formula & space group & case & functional & result & measured \\
\hline
ZnW$_6$SiSe$_6$ & P$\bar{6}$, #174 & +1.5% uniaxial strain along [0001] & GFN1-xTB (tight binding) & mean atomic volume 20 A^3/atom & - \\
AlGa$_2$As$_2$Sb & Imm2, #44 & - & mBJ & calculated E$_{gap}$ 1.3 eV & - \\
Bi2S3 & - & sheet, +1.5% uniaxial strain along a shortest lattice vector & DFT (PBE) & ionization potential (IP) 6.5 eV & - \\
beta-beryllium oxide & - & - & r2SCAN meta-GGA & minimum optical phonon frequency ω$_{min}$ at the Γ point (imaginary modes negative) 188.2 cm-1; average electronic part of the relative permittivity 2.878 & BeO (P63mc): electronic permittivity = 2.95 (square of refractive index) \\
Sn$_2$Cu$_2$AgNi$_3$ & Pmm2, #25 & +2.4% biaxial strain in the (001) plane & DFT (PBE) & longest Cu–X distance (X = first-shell neighbor) 3.135 Å; strain along the (001) plane normal -2.854 % & - \\
MoTiN$_2$ & P$\bar{6}$m2, #187 & at 9 GPa & DFT (PBE) & volume strain ε$_V$ -2.748 % & - \\
CuSe & F-43m & - & rev-vdW-DF2 & mean atomic volume 20 A^3/atom & CuSe (P63/mmc): volume = 19.31 Å³/atom (diffraction) \\
HZO & P$\bar{4}$m2, #115 & +1.6% biaxial strain in the (001) plane, other dimensions held & GW (G0W0@LDA) & calculated lowest direct band-gap energy E$_{dir}$ 5.878 eV & - \\